{"formula": "AlB5N6", "sg": "P3m1", "xc": "DFT-PBEsol", "a [Å]": 2.639, "c-axis lattice parameter [Å]": 13.15, "mass per unit volume [g/cm^3]": 3.456, "average nearest-neighbor distance [Å]": 1.575, "smallest first-neighbour distance of boron [Å]": 1.527, "maximum first-shell B–neighbour separation r_max [Å]": 1.614}
{"formula": "BeHg3SeTe3", "sg": "Amm2", "case": "at p = 1 GPa", "xc": "DFT-r2SCAN", "a [Å]": 4.368, "b-axis length [Å]": 8.772, "c-axis lattice parameter [Å]": 12.48, "mass per unit volume [g/cm^3]": 7.450, "average nearest-neighbor distance [Å]": 2.564, "smallest first-neighbour distance of beryllium [Å]": 2.444}
{"formula": "Sc2Ti3N4", "sg": "P-3m1", "case": "(0001) plane strained biaxially by +2%", "xc": "DFT-r2SCAN", "a [Å]": 3.132, "c-axis lattice parameter [Å]": 12.33, "mass per unit volume [g/cm^3]": 4.591, "average nearest-neighbor distance [Å]": 2.160, "smallest first-neighbour distance of titanium [Å]": 2.119, "maximum first-shell Ti–neighbour separation r_max [Å]": 2.156}
{"formula": "Nb6Cr2Sn", "sg": "Imm2", "case": "(001) plane strained biaxially by -1.5%", "xc": "DFT-r2SCAN", "a [Å]": 3.197, "b-axis length [Å]": 9.446, "c-axis lattice parameter [Å]": 9.919, "mass per unit volume [g/cm^3]": 8.650, "average nearest-neighbor distance [Å]": 2.669, "smallest first-neighbour distance of niobium [Å]": 2.589}
{"formula": "Pu2O2S", "sg": "P-3m1", "xc": "DFT-PBEsol", "a [Å]": 3.811, "c-axis lattice parameter [Å]": 6.542, "mass per unit volume [g/cm^3]": 11.14, "average nearest-neighbor distance [Å]": 2.399, "smallest first-neighbour distance of sulfur [Å]": 2.839, "maximum first-shell S–neighbour separation r_max [Å]": 2.839, "experimental value": "a = 3.93, c = 6.77 Å (Ce2O2S type), density 9.95 g/cm³ (X-ray)"}
{"formula": "ZnCuAl4O8", "sg": "F-43m", "case": "at p = 8 GPa", "xc": "DFT-r2SCAN", "a [Å]": 7.984, "mass per unit volume [g/cm^3]": 4.762, "average nearest-neighbor distance [Å]": 1.894, "smallest first-neighbour distance of copper [Å]": 1.924, "maximum first-shell Cu–neighbour separation r_max [Å]": 1.924, "volumetric change [%]": -3.452}
{"formula": "CoNi3Cu4", "sg": "Cmm2", "xc": "DFT-r2SCAN", "a [Å]": 4.987, "b-axis length [Å]": 7.072, "c-axis lattice parameter [Å]": 4.994, "mass per unit volume [g/cm^3]": 9.225, "average nearest-neighbor distance [Å]": 2.461}
{"formula": "In2ZnSiO4", "sg": "C2/m", "xc": "DFT-r2SCAN", "a [Å]": 12.95, "b-axis length [Å]": 2.876, "c-axis lattice parameter [Å]": 5.229, "mass per unit volume [g/cm^3]": 6.643, "average nearest-neighbor distance [Å]": 1.943, "lattice parameter β (conventional cell) [deg]": 96.39}
{"formula": "Zr5Cu3", "sg": "P4/mmm", "xc": "DFT-r2SCAN", "a [Å]": 3.210, "c-axis lattice parameter [Å]": 14.59, "mass per unit volume [g/cm^3]": 7.144, "average nearest-neighbor distance [Å]": 2.843, "smallest first-neighbour distance of zirconium [Å]": 2.817, "maximum first-shell Zr–neighbour separation r_max [Å]": 3.469}
{"formula": "Sn3Zr2SSe9", "sg": "P3m1", "case": "uniaxial strain ε = +1.5% along [11-20]", "xc": "HSE06+D3", "a [Å]": 3.786, "c-axis lattice parameter [Å]": 31.39, "mass per unit volume [g/cm^3]": 5.413, "average nearest-neighbor distance [Å]": 2.668, "smallest first-neighbour distance of zirconium [Å]": 2.680, "maximum first-shell Zr–neighbour separation r_max [Å]": 2.695}
{"formula": "TiSn3S8", "sg": "R-3m", "case": "-1% biaxial strain in the (11-20) plane", "xc": "DFT-r2SCAN", "a [Å]": 7.327, "c-axis lattice parameter [Å]": 17.31, "mass per unit volume [g/cm^3]": 4.056, "average nearest-neighbor distance [Å]": 2.503, "smallest first-neighbour distance of titanium [Å]": 2.459, "maximum first-shell Ti–neighbour separation r_max [Å]": 2.465}
{"formula": "Hf3Pd2Al3", "sg": "P-62m", "case": "uniaxial strain ε = -2% along [1-100]", "xc": "DFT-r2SCAN", "a [Å]": 7.025, "c-axis lattice parameter [Å]": 3.367, "mass per unit volume [g/cm^3]": 9.461, "average nearest-neighbor distance [Å]": 2.737, "smallest first-neighbour distance of hafnium [Å]": 2.720, "maximum first-shell Hf–neighbour separation r_max [Å]": 3.367}
{"formula": "cubic K2SnCl6", "sg": "Fm-3m", "xc": "DFT-r2SCAN", "a [Å]": 9.998, "mass per unit volume [g/cm^3]": 2.723, "average nearest-neighbor distance [Å]": 2.684, "smallest first-neighbour distance of tin [Å]": 2.441, "maximum first-shell Sn–neighbour separation r_max [Å]": 2.441, "experimental value": "a = 9.98 Å (K2PtCl6 type), density 2.71 g/cm³ (cubic)"}
{"formula": "CsIrF6", "sg": "R-3m", "case": "uniaxial strain ε = +1.5% along [0001]", "xc": "DFT-r2SCAN", "a [Å]": 7.970, "c-axis lattice parameter [Å]": 8.050, "mass per unit volume [g/cm^3]": 4.940, "average nearest-neighbor distance [Å]": 2.049, "smallest first-neighbour distance of iridium [Å]": 1.903, "maximum first-shell Ir–neighbour separation r_max [Å]": 1.903}
{"formula": "Ti10Zn8AlGa", "sg": "I4/mmm", "xc": "DFT-r2SCAN", "a [Å]": 3.982, "c-axis lattice parameter [Å]": 38.53, "mass per unit volume [g/cm^3]": 5.972, "average nearest-neighbor distance [Å]": 2.765}
{"formula": "Ag2ZnSiO4", "sg": "Pc", "case": "-0.8% biaxial strain in the (001) plane", "xc": "DFT-r2SCAN", "a [Å]": 5.431, "b-axis length [Å]": 5.414, "c-axis lattice parameter [Å]": 8.817, "mass per unit volume [g/cm^3]": 5.993, "average nearest-neighbor distance [Å]": 1.848, "smallest first-neighbour distance of silicon [Å]": 1.633, "experimental value": "Ag2ZnSiO4 (Pc): a = 5.42 Å (powder X-ray diffraction, on the paper's own axes)"}